DFT results

formula & symmetry & case & experimental value & functional & remark & result \\
\hline
NiPt & R-3m & spins ferromagnetic & - & DFT (PBEsol) & - & unit-cell parameter a 2.670 Å; unit-cell edge length c 25.34 Å; theoretical density 16.16 g cm⁻³; mean nearest-neighbour (NN) spacing 2.505 Å \\
Hf2ZrNbO8 & Pmm2 & - & - & DFT (PBE) & - & unit-cell parameter a 3.591 Å; lattice parameter b 3.592 Å; unit-cell edge length c 10.40 Å; theoretical density 8.281 g cm⁻³; mean nearest-neighbour (NN) spacing 2.061 Å; distance from oxygen to the closest atom in its first coordination shell 2.043 Å \\
manganese orthotellurate & R-3 & biaxial ε∥ = +1%, (0001) plane & unstrained Mn3TeO6 (Mg3TeO6 type, R-3): density 5.31 g/cm³ (X-ray density); unstrained Mn3TeO6 (rhombohedral, R-3): a = 8.867, c = 10.673 Å (ceramic, hexagonal setting, diffraction) & DFT (PBE) & not the ground state & unit-cell parameter a 9.028 Å; unit-cell edge length c 10.73 Å; theoretical density 5.109 g cm⁻³; mean nearest-neighbour (NN) spacing 2.012 Å; distance from oxygen to the closest atom in its first coordination shell 1.973 Å; longest O–neighbour distance in the first coordination sphere 2.269 Å \\
CaLa2TiO6 & P2_1/c & -0.75% uniaxial deformation along [010] & - & DFT (PBEsol) & - & unit-cell parameter a 5.655 Å; lattice parameter b 5.809 Å; unit-cell edge length c 9.851 Å; theoretical density 5.760 g cm⁻³; mean nearest-neighbour (NN) spacing 2.077 Å; distance from lanthanum to the closest atom in its first coordination shell 2.359 Å \\
GeTeSe4 & Cmmm & at 6 GPa & - & DFT (PBEsol) & doubtful: the cells may differ in a second way, such as a distortion that only some of them made, so their differences needn't come from the stated change & unit-cell parameter a 8.162 Å; lattice parameter b 8.292 Å; unit-cell edge length c 4.250 Å; distance from germanium to the closest atom in its first coordination shell 2.493 Å; longest Ge–neighbour distance in the first coordination sphere 2.559 Å \\
InGaNAs & P3m1 & - & - & DFT (r2SCAN) & - & unit-cell parameter a 3.767 Å; unit-cell edge length c 6.180 Å; theoretical density 5.981 g cm⁻³; mean nearest-neighbour (NN) spacing 2.137 Å; distance from arsenic to the closest atom in its first coordination shell 2.381 Å; longest As–neighbour distance in the first coordination sphere 2.643 Å \\
CsCl-type TiRu & - & - & a = 3.06 Å (CsCl type) & DFT (PBEsol) & - & unit-cell parameter a 3.045 Å; theoretical density 8.764 g cm⁻³; mean nearest-neighbour (NN) spacing 2.637 Å \\
LaY3O6 & Cm & +1.6% uniaxial deformation along [001] & - & DFT (PBEsol) & - & unit-cell parameter a 13.24 Å; lattice parameter b 3.634 Å; unit-cell edge length c 6.599 Å; theoretical density 5.959 g cm⁻³; mean nearest-neighbour (NN) spacing 2.258 Å; distance from lanthanum to the closest atom in its first coordination shell 2.321 Å \\
ScGaN2 & P4/mmm & under 6 GPa & - & DFT (PBE) & - & unit-cell parameter a 3.091 Å; unit-cell edge length c 4.402 Å; theoretical density 5.635 g cm⁻³; mean nearest-neighbour (NN) spacing 2.186 Å \\
Cs2YAsSe & P-6m2 & +0.8% uniaxial deformation along [11-20] & - & DFT (PBEsol) & - & unit-cell parameter a 4.711 Å; unit-cell edge length c 11.00 Å; theoretical density 3.964 g cm⁻³; mean nearest-neighbour (NN) spacing 3.111 Å; distance from arsenic to the closest atom in its first coordination shell 2.729 Å; longest As–neighbour distance in the first coordination sphere 2.731 Å \\
SnSi3C2Ge2 & Cm & +0.5% biaxial strain in the (010) plane & - & DFT (PBE) & - & unit-cell parameter a 16.39 Å; lattice parameter b 3.052 Å; unit-cell edge length c 5.330 Å; theoretical density 4.666 g cm⁻³; mean nearest-neighbour (NN) spacing 2.093 Å; distance from germanium to the closest atom in its first coordination shell 2.506 Å \\
PbTi2GeO6 & P4mm & - & - & rev-vdW-DF2 & - & unit-cell parameter a 3.807 Å; unit-cell edge length c 8.987 Å; theoretical density 6.013 g cm⁻³; mean nearest-neighbour (NN) spacing 1.956 Å \\
zinc tin nitride & R3m & under 6 GPa & - & DFT (PBEsol) & - & unit-cell parameter a 3.343 Å; unit-cell edge length c 16.13 Å; theoretical density 6.767 g cm⁻³; mean nearest-neighbour (NN) spacing 2.013 Å; distance from zinc to the closest atom in its first coordination shell 1.998 Å; longest Zn–neighbour distance in the first coordination sphere 2.051 Å \\
B3 zinc oxide & - & biaxial ε∥ = -2%, (111) plane & unstrained ZnO (P63mc): density 5.61 g/cm³ (theoretical density); unstrained ZnO (zinc blende, F-43m): a = 4.463 Å & DFT (PBE) & - & unit-cell parameter a 4.583 Å; theoretical density 5.619 g cm⁻³; mean nearest-neighbour (NN) spacing 1.985 Å; distance from oxygen to the closest atom in its first coordination shell 1.985 Å; longest O–neighbour distance in the first coordination sphere 1.987 Å; out-of-plane strain ε⊥ for the (111) orientation 1.656 % \\
ScGe2SbTe5 & P3m1 & biaxial ε∥ = +2.4%, (0001) plane & - & rev-vdW-DF2 & - & unit-cell parameter a 4.315 Å; unit-cell edge length c 16.73 Å; theoretical density 5.847 g cm⁻³; mean nearest-neighbour (NN) spacing 2.957 Å; distance from germanium to the closest atom in its first coordination shell 2.937 Å; longest Ge–neighbour distance in the first coordination sphere 3.132 Å \\
CdSn2O3 & C2/m & -2.4% uniaxial strain along [010] & - & DFT (r2SCAN) & - & unit-cell parameter a 10.04 Å; lattice parameter b 5.356 Å; unit-cell edge length c 8.571 Å; theoretical density 6.292 g cm⁻³; mean nearest-neighbour (NN) spacing 2.149 Å; distance from tin to the closest atom in its first coordination shell 2.117 Å \\